First-principles data

r²SCAN+D4 gives L12 Al₃Li a bulk elastic modulus of 72 GPa.
r²SCAN+D4 predicts that shandite-type Sn₂Co₃S₂ has a ΔEf of -0.32 eV per atom.
HSE06 predicts that CsCl-type TlI in Pm-3m (remark: too near zero to be told from an imaginary frequency) has a zone-center TO phonon frequency of 16.9 cm⁻¹. When TlI (Pm-3m) is measured, the zone-centre TO phonon is 53 cm⁻¹ (CsCl type, infrared absorption).
revTPSS gives CsBi3Se5 in Pnma an average volume per atom of 33.2 A^3/atom. In experiments on it, the volume is 32.86 Å³/atom (293 K, diffraction).
PBE+U predicts that monoclinic manganese tungsten oxide MnWO₄ in P2/c has an average volume per atom of 12.1 A^3/atom. When MnWO4 (P2/c) is measured, the volume is 11.50 Å³/atom (diffraction).
rVV10 gives C15 Zn₂Hf in Fd3̄m a unit-cell edge length a of 7.371 Å. As measured, Zn2Hf (Fd-3m) has a = 7.32 Å (diffraction).
revPBE gives B20 FeGe in P213 a longitudinal acoustic velocity (vL) of 5.52 km/s, a shear wave velocity of 3.07 km/s and a Debye temperature TD of 433 K. Measurements on it find a Debye temperature of 390 K (cubic B20, single crystal, calorimetric, low-temperature specific heat).
MS2 gives InTi₂C MAX phase (remark: without LO-TO splitting) an ω_max(Γ) of 647 cm⁻¹.
r²SCANh gives monoclinic molybdenum sulfide Mo₂S₃ in P2₁/m a site-resolved spin magnetic moment of Mo of 0.17 Bohr magnetons.
PBEsol predicts that KTP-type TlTiO₅P has a static dielectric constant ε0 of 25.5.
HSE06 gives monoclinic CuCdSe₂O₆ in P2₁/c (geometry optimized with r2SCAN) a calculated band-gap energy of 4.06 eV.
HSE06+D3 predicts that clinopyroxene CrLiGe₂O₆ in P2₁/c has a bulk elastic modulus of 116 GPa.